Calculated properties

trigonal Co3 Cu1 In1 Sn1 (P3m1) / r2SCAN-L / formation energy 0.19 eV atom⁻¹
low quartz (silica) / DFT (LDA) (remark: doubtful: it includes the strain energy of another functional's geometry) / formation energy -3.17 eV atom⁻¹; vs experiment: formation enthalpy -910.9 kJ/mol (low quartz (α-quartz), 298 K)
triclinic As6 Ge3 Mg4 P2 Si1 (P1), +1.5% [001] uniaxial strain / GLLB-SC / average electron effective mass 0.64 m_e
orthorhombic Fe1 Ge1 Mn1 (Pmmn) / LDA (VWN) / net magnetization 1.63 μB/atom
matlockite-type BaFI / DFT-PBEsol / volume per atom 27.7 A^3/atom; vs experiment: volume 28.74 Å³/atom (diffraction)
rhombohedral Ge3 Mg4 Se5 Te2 (R3m), -2% biaxial strain parallel to (0001) / mBEEF / average electron effective mass 0.26 m_e
hexagonal Co6 Ge6 Ti1 (P6/mmm), -2.25% strain along the [0001] axis, no transverse cell relaxation / DFT-HSE06 / computed energy band gap 0.00 eV
tetragonal La1 O2 (P4_2/mnm) / SevenNet-l3i5 (machine-learned potential) / formation energy -2.51 eV atom⁻¹